According to PET-OMAD-S (machine-learned potential), orthorhombic BiInPd2 [Pmn21] has a polycrystalline shear modulus in the Voigt-Reuss-Hill approximation of 28.61 GPa, a Hill-averaged Young's modulus of 78.72 GPa, a Voigt-Reuss-Hill Poisson ratio ν_VRH of 0.376, a longitudinal sound velocity vl (polycrystalline) of 3.538 km/s, a vt (polycrystal) of 1.579 km/s and a Debye characteristic temperature from elastic data of 197.4 K.

According to PET-OMAD-S (machine-learned potential), hexagonal Re3LaSi2 [P6/mmm] (biaxial ε∥ = +1%, (0001) plane) has an E_strained − E_unstrained of 3.774 meV/atom and a mean in-plane stress σ∥ (positive = tensile) of 3.497 GPa.

At the PBEsol level, SnGeSi2O8 [Immm] shows a volume per atom of 9.3 A^3/atom.

At the PET-OMat-S (machine-learned potential) level, R8 Sn [R-3] shows a volume per atom of 32.2 A^3/atom. As measured, Sn (I41/amd) has a volume of 27.05 Å³/atom (diffraction).

According to rev-vdW-DF2, cubic CuS [Fm-3m] has a formation enthalpy of -0.22 eV atom⁻¹. As measured, CuS (covellite, P63/mmc) has a formation enthalpy of -53.1 kJ/mol (298.15 K).

According to LDA, trigonal LiSbO2 [P3m1] (under an applied pressure of 2 GPa) (remark: doubtful) has a volume per atom of 14.0 A^3/atom.

At the PBE+U level, orthorhombic VK3Si2O7 [Cmcm] shows a magnetic moment of 0.15 μ_B/atom.

According to LDA, cubic RbCsTeI6 [F-43m] (+3% uniaxial deformation along [001]) has a volume per atom of 41.6 A^3/atom.

At the revPBE+D3 level, tetragonal ordered Cd0.5Zn0.5O [P-4m2] (-1.5% uniaxial deformation along [100]) shows a volume per atom of 14.6 A^3/atom.

According to PBEsol, cubic RhTe [F-43m] has a volume per atom of 24.8 A^3/atom. Measurements on RhTe (P63/mmc) find a volume of 19.51 Å³/atom (diffraction).

According to RPBE, rhombohedral Sn4Pt3Co [R3m] (remark: doubtful: it includes the strain energy of another functional's geometry) has a formation enthalpy of -0.22 eV atom⁻¹.

According to MACE-MPA-0 (machine-learned potential), Li4Ag2ZnGa [R3m] (remark: without LO-TO splitting) has a highest-frequency Γ mode without LO–TO splitting of 362 cm^-1.

According to r2SCAN, orthorhombic ordered In0.25Al0.75As [Amm2] (-1.5% biaxial (010) strain at constant perpendicular cell length) has an E_strained − E_unstrained of 5.974 meV/atom and a mean in-plane stress σ∥ (positive = tensile) of -2.727 GPa.

At the PBE+D3(BJ) level, trigonal ordered Hf0.5Zr0.5S2 [P-3m1] shows a low-frequency dielectric constant of 33.6.

At the PBE level, A15 IrTi3 (-0.8% uniaxial deformation along [111]) shows an a-axis lattice constant of 5.019 Å, a mass density of 8.823 g/cm³, a mean nearest-neighbour distance of 2.577 Å, a smallest first-neighbour distance of titanium of 2.510 Å, a longest center-to-vertex distance in the Ti coordination polyhedron of 3.095 Å and a ⟨ε⊥⟩ of 0.484 %. In the lab, unstrained IrTi3 (Pm-3n) shows a = 5.008 Å (polycrystal, 295 K, powder XRD).

According to PBE, monoclinic Ru4Ni3 [C2/m] has a volume per atom of 12.6 A^3/atom.

At the PBE level, ZrCrMn [Amm2] shows a formation enthalpy of -0.11 eV atom⁻¹.

At the LDA level, rhombohedral MoSnLi2O6 [R-3] shows a low-frequency dielectric constant of 27.9.

According to PBEsol, trigonal AuInSb2 [P3m1] has a DOS near EF (about ±0.2 eV) of 0.530 states/eV per atom and an average Fermi velocity of 6.540 10⁵ m/s.

According to PBEsol, TaV3O8 [Amm2] (-1% uniaxial strain along [010]) has a longest center-to-vertex distance in the V coordination polyhedron of 2.025 Å and a ⟨ε⊥⟩ of 0.432 %.

According to GLLB-SC, Mg5ZnSe6 [R3] has a hole effective mass (harmonic mean over directions) of 0.619 m_e.

At the PBEsol level, rhombohedral Al2InSc2N5 [R-3m] shows a volume per atom of 10.3 A^3/atom.

According to CHGNet 0.3.0 (machine-learned potential), fcc Ir has a volume per atom of 14.6 A^3/atom. Measurements on it find a volume of 14.15 Å³/atom (diffraction).

According to r2SCAN, pre-perovskite TiPbO3 [I4/m] (biaxial ε∥ = -2.25%, (110) plane) has a theoretical VBM–CBM gap of 2.85 eV.